Computed values

PBE+D3 run on praseodymium scandium oxide (PrScO3) (Pnma, orthorhombic) finished: cell volume per atom = 13.1 Å3/atom [experimental value: volume = 13.01 Å³/atom (298 K, diffraction)]
OFR2 run on CoPt3 (Pm-3m, cubic) finished: aggregate shear modulus = 100 GPa, tensile modulus (isotropic) = 266 GPa, isotropic transverse contraction ratio = 0.324, C11 = 355 GPa, C12 = 201 GPa, C13 = 201 GPa [experimental value: C11 = 297 GPa (L12 ordered (Cu3Au type), single crystal, 300 K, inelastic neutron scattering)]
DFT-r2SCAN run on triclinic thallium antimony disulfide finished: cell volume per atom = 28.0 Å3/atom [experimental value: volume = 26.66 Å³/atom (diffraction)]
G0W0@r²SCAN run on t-tellurium, geometry optimized at the r²SCAN+rVV10 level finished: computed E_gap = 0.56 eV [experimental value: band gap = 0.33 eV (0 K, direct)]
r²SCAN+D4 run on LuMnO3 (P63cm) finished: magnetic moment = 0.27 Bohr magnetons per atom
revPBE+D3 run on CaFeSi2O6 (C2/c) finished: incompressibility = 117 GPa [experimental value: bulk modulus = 119 GPa (hedenbergite, K' assumed 4, DAC powder XRD)]
DD-RSH-CAM with spin-orbit coupling run on zinc orthogermanate (Zn2GeO4) (R-3, rhombohedral), at the r²SCAN equilibrium geometry finished: computed Eg (direct) = 6.22 eV [experimental value: band gap = 4.6 eV (willemite)]
MS2 run on NaTl-type LiIn finished: lattice parameter a = 6.788 Å [experimental value: a = 6.8 Å (B32)]
r²SCAN+U run on olivine-type lithium nickel phosphate (remark: with HSE06's ε∞) finished: maximum phonon frequency at Γ with the non-analytical term correction = 1179 cm-1
B3LYP run on alpha-tungsten(VI) chloride (remark: it relaxed far from the starting structure) finished: lattice parameter a = 10.045 Å, c = 26.205 Å [experimental value: a = 6.1, c = 16.71 Å (α)]
PET-OMat (a learned potential that was trained on PBE), at its own relaxed structure and not DFT's run on B2 RuAl (Pm-3m) finished: enthalpy of formation = -0.63 eV atom⁻¹ [experimental value: formation enthalpy = -124 kJ/mol (give or take 0.017, by direct synthesis calorimetry)]
evGW0 run on RbPb2Cl5 (P2_1/c, monoclinic), geometry optimized at the r²SCAN+rVV10 level finished: computed Eg (direct) = 5.98 eV [experimental value: band gap = 4.83 eV (monoclinic)]
HSE06+D3 run on Na3MoO4Cl (P4/nmm, tetragonal) finished: enthalpy of formation = -2.08 eV atom⁻¹
RPBE run on chalcopyrite cadmium tin diphosphide (I-42d, tetragonal) finished: computed Eg (direct) = 0.23 eV [experimental value: band gap = 1.17 eV (chalcopyrite, direct, lowest interband transition A)]
revPBE run on Na2CdGe2Se6 (Cc) (remark: it relaxed far from the starting structure) finished: lattice parameter a = 8.680 Å, unit-cell parameter b = 13.369 Å, c = 12.833 Å, lattice parameter β = 101.01 degrees
BLYP run on NaI (Fm-3m) finished: cell volume per atom = 37.0 Å3/atom [experimental value: volume = 33.90 Å³/atom (diffraction)]
r²SCAN+D3 run on Cs2ZnGe3Se8 (P2_12_12_1, orthorhombic) finished: computed E_gap = 1.75 eV [experimental value: band gap = 2.31 eV (orthorhombic)]
revPBE+D3 run on neodymium(III) phosphate (NdPO4) (P2_1/c, monoclinic) finished: cell volume per atom = 12.3 Å3/atom [experimental value: volume = 12.14 Å³/atom (diffraction)]
DFT-PBEsol run on NaYbP2S6 (P-1, triclinic) finished: Yb spin moment = 0.53 μB
vdW-DF-cx run on AgBiP2Se6 (R-3) finished: enthalpy of formation = -0.15 eV atom⁻¹
vdW-DF3-opt2 run on pyrite-type NiS2 (Pa-3) finished: C33 = 159 GPa, C44 = 56.5 GPa, C66 = 56.5 GPa
DFT-PBEsol run on BaY2CuO5 (Pnma) finished: ion-clamped dielectric constant = 6.84
DFT-PBEsol run on C16 Zr2Ni (I4/mcm) finished: longitudinal sound velocity = 4.63 km s⁻¹, transverse elastic wave velocity = 1.79 km s⁻¹, Debye temperature (ΘD) = 227 K [experimental value: longitudinal speed of sound = 4.3 km/s (tetragonal CuAl2-type, 300 K, ultrasonic sound velocity), transverse speed of sound = 1.801 km/s (tetragonal CuAl2-type, 300 K, ultrasonic sound velocity), Debye temperature = 221 K (calorimetric, ac calorimetry)]
PBE0 run on Na3Sn2ClF6 (R-3c, rhombohedral) finished: computed E_gap = 5.06 eV [experimental value: band gap = 3.88 eV (UV-vis-NIR diffuse reflectance)]